Calculated properties

We ran r²SCAN on Sr2GeO4 (space group No. 139) (+2% (001) biaxial strain) (remark: without LO-TO splitting) and found that its ω_max(Γ) is 588 cm-1.

We ran MACE-MPA-0+D3(BJ) (machine-learned potential) on ScAuO2 (space group No. 166) (remark: without LO-TO splitting) and found that its ω_max(Γ) is 583 cm-1.

We ran rVV10 on Ti2Sn3S10 (space group No. 164) (remark: without LO-TO splitting) and found that its ω_max(Γ) is 351 cm-1.

When ZnCd4S2Se3 (space group No. 160) (-2% (0001) biaxial strain) is calculated with r²SCAN (remark: without LO-TO splitting), the ω_max(Γ) is 302 cm-1.

When Mg2SeTe (space group No. 123) (+1.12% [100]/[001] shear strain) is calculated with GGA-PBEsol (remark: without LO-TO splitting), the ω_max(Γ) is 247 cm-1.

When HfTaCoNi (space group No. 38) is calculated with HSE12s (remark: without LO-TO splitting), the ω_max(Γ) is 242 cm-1.

We ran r²SCAN on Ra2LaMoO6 (space group No. 225) (-0.5% (001) biaxial strain) (remark: without LO-TO splitting) and found that its ω_max(Γ) is 759 cm-1.

We ran r²SCAN on orthorhombic LaInO3 (uniaxial [100] strain of -2.25%) (remark: without LO-TO splitting) and found that its ω_max(Γ) is 625 cm-1.

Experimentally, unstrained ZnSe (zinc blende, F-43m) has a highest zone-centre phonon of 205 cm⁻¹ (powder, 300 K, Raman scattering). We ran r²SCAN on zinc-blende ZnSe (space group No. 216) (uniaxial [001] strain of -3%) (remark: without LO-TO splitting) and found that its ω_max(Γ) is 208 cm-1.

When Pb2ZnSSe2 (space group No. 44) is calculated with r²SCAN (remark: without LO-TO splitting), the ω_max(Γ) is 282 cm-1.

When Y2AgGe (space group No. 38) is calculated with HSE03 (remark: without LO-TO splitting), the ω_max(Γ) is 180 cm-1.

We ran r²SCAN on GaAl2N3 (space group No. 164) (remark: without LO-TO splitting) and found that its ω_max(Γ) is 793 cm-1.

We ran HSE on γ-TiAl (space group No. 123) (uniaxial [001] strain of -3%) (remark: without LO-TO splitting) and found that its ω_max(Γ) is 317 cm-1.

When Co2Zn2Si (space group No. 164) is calculated with MACE-MPA-0 (machine-learned potential) (remark: without LO-TO splitting), the ω_max(Γ) is 363 cm-1.

We ran SevenNet-l3i5 (machine-learned potential) on SrCa2LaNi (space group No. 123) (remark: without LO-TO splitting) and found that its ω_max(Γ) is 176 cm-1.

We ran GGA-PBEsol on ScRhPt2 (space group P4/mmm) (-1% uniaxial strain along [100]) (remark: without LO-TO splitting) and found that its ω_max(Γ) is 247 cm-1.

When LaAu2ZnGa2 (space group No. 164) is calculated with GGA-PBEsol (remark: without LO-TO splitting), the ω_max(Γ) is 191 cm-1.

We ran GGA-PBEsol on NiPtAg2O4 (space group No. 10) (uniaxial [010] strain of -1.5%) (remark: without LO-TO splitting) and found that its ω_max(Γ) is 658 cm-1.

When RuRh2Zn (space group No. 65) is calculated with r²SCAN (remark: without LO-TO splitting), the ω_max(Γ) is 241 cm-1.

We ran HISS on BaSi (space group No. 63) (remark: without LO-TO splitting) and found that its ω_max(Γ) is 348 cm-1.

We ran r²SCAN on BaAg2TiF8 (space group No. 10) (P = 4 GPa) (remark: without LO-TO splitting) and found that its ω_max(Γ) is 603 cm-1.

When LaCu2BiO2Se2 (space group No. 99) is calculated with SevenNet-l3i5 (machine-learned potential) (remark: without LO-TO splitting), the ω_max(Γ) is 409 cm-1.

We ran GGA-PBEsol on La2FeAlO6 (space group No. 87) (+3% equibiaxial strain in (001), other strain components zero) (remark: not the ground state; without LO-TO splitting) and found that its ω_max(Γ) is 665 cm-1.

When CuBS2 (space group I-42d) (+1% uniaxial strain along [110]) is calculated with r²SCAN (remark: without LO-TO splitting), the ω_max(Γ) is 655 cm-1.

When SrHfV2O8 (space group No. 12) is calculated with GGA-PBEsol (remark: without LO-TO splitting), the ω_max(Γ) is 961 cm-1.

When WNb5 (space group No. 12) (fixed WMo5 cell) is calculated with r²SCAN (remark: without LO-TO splitting), the ω_max(Γ) is 273 cm-1.

When CsKH2Cl4 (space group I422) is calculated with HSE (remark: without LO-TO splitting), the ω_max(Γ) is 846 cm-1.

When SrZrSeO6 (space group P312) is calculated with GGA-PBEsol (remark: without LO-TO splitting), the ω_max(Γ) is 674 cm-1.

We ran GGA-PBEsol on Al3AsSb2 (space group I-4m2) (-1.5% uniaxial strain along [001]) (remark: without LO-TO splitting) and found that its ω_max(Γ) is 348 cm-1.

When ZnV2Ga4 (space group No. 139) is calculated with HSE (remark: without LO-TO splitting), the ω_max(Γ) is 311 cm-1.

When TlGaSSe (space group No. 12) is calculated with r²SCAN+rVV10 (remark: without LO-TO splitting), the ω_max(Γ) is 312 cm-1.

When Hg4Zn2S3Se3 (space group No. 156) (-1.5% (0001) biaxial strain) is calculated with Stillinger-Weber (force field) (remark: without LO-TO splitting), the ω_max(Γ) is 425 cm-1.